First-principles data

Crystal; Space group; Case; Functional; Remark; Result; experiment
wurtzite indium phosphide; -; -; DFT-PBE; -; "lattice parameter a 4.206 Å; lattice constant c 6.900 Å"; InP (P63mc): a = 4.142, c = 6.801 Å (nanostructure, X-ray diffraction)
Pt (platinum); Fm-3m, #225; (110) face, 9.7 Å slab; r2SCAN+rVV10; -; E_vac − EF 5.29 eV; work function 5.4 eV ((110) face)
K5Cl3Br2; Immm; (100) surface, 4.5 Å film; DFT-PBE; -; IP 5.70 eV; -
ZrTi3O8; P2; P substituting for O (site 3 of 4), 1 in 16; LDA+U; -; "total magnetic moment per cell 1 μB; maximum local spin moment 0.462 μB"; -
LiBaBi; P-6m2, #187; (11-20) face, 4.9 Å slab; PBE+rVV10L; -; calculated bandgap energy 0.00 eV; -
beta-Ge3N4; P63/m; (0001) surface, 6.2 Å film; PBE+D3(BJ); -; surface energy σ 2.11 J/m²; -
MoSSe; Pm, #6; freestanding sheet, 2-layer stack; HSE06@PBE; doubtful; IP 5.42 eV; -
InGa2Bi3; P3m1, #156; neutral Li in an interstitial position, 24-atom supercell; revPBE; -; average DOS within approximately ±0.4 eV of the Fermi level 0.142 states/eV per atom; -
SiP (silicon phosphide); -; As at the P position (site 3 of 3) in a sheet, 1 out of 18; AM05; -; conduction band minimum below the vacuum level 3.82 eV; -
Ge2STe; Cm, #8; (010) face, 8.1 Å slab; WC; -; conduction band minimum below the vacuum level 3.95 eV; -
ZnI2O6; P3, #143; freestanding sheet, 1-layer-thick film; PBE+D3(BJ); doubtful; average nearest-neighbor distance 1.845 Å; -
GaAl4As5; Cm, #8; neutral interstitial Al, 30-atom supercell; DFT-PBEsol; doubtful; "total magnetic moment per cell 0.162 μB; maximum local spin moment 0.008 μB"; -
SrCaCu10; P6/mmm; neutral H interstitial, 36-atom cell, from the pure elements; MACE-MPA-0 (machine-learned potential); -; E_form -0.03 eV; -
PtCoO2; R-3m; (11-20) surface, 4.3 Å film; PET-MAD-S 1.6 (machine-learned potential); -; surface energy σ 2.19 J/m²; -
LiCd; Fd-3m, #227; (110) face, 9.2 Å slab; DFT (LDA); -; surface energy σ 0.89 J/m²; -
Al6PSb4As; Pm, #6; -; DFT-PBEsol; -; me* 0.16 m₀; -
α-quartz germanium dioxide; P3221, #154; -; LAK; -; calculated bandgap energy 4.24 eV; band gap 6.6 eV (hexagonal, quartz type)
WC-type niobium nitride; P-6m2, #187; (11-20) face, 7.3 Å slab; DFT (LDA); -; "average nearest-neighbor distance 2.119 Å; z_max − z_min of the slab's atomic positions 5.654 Å; shortest nearest-neighbor distance 2.032 Å"; -
cubic aluminum phosphide; -; -; DFT-PBE; -; "longitudinal sound speed in the polycrystalline material 7.948 km s⁻¹; aggregate shear-wave velocity VS 4.522 km s⁻¹; Debye temperature from elastic constants 543.6 K"; Debye temperature 687 K (300 K)
SnGe4STe4; Cm, #8; -; DFT-PBE; -; E_f -0.14 eV atom⁻¹; -
Hg2SeTe; R3m, #160; -; PET-MAD-S 1.6 (machine-learned potential); -; average volume per atom 32.7 A^3/atom; -
SiSn; P3m1, #156; -; DFT-PBE; -; average DOS within approximately ±0.4 eV of the Fermi level 0.163 states/eV per atom; -
LiB4Ge; Pmmm, #47; neutral Li-on-Ge antisite, 24 atoms per supercell, pure elements as reference; DFT-PBE; -; E_form -1.79 eV; -
NbOI2 (niobium oxide diiodide); C2, #5; freestanding sheet, 2-layer stack; HSE06@PBE; -; IP 5.49 eV; -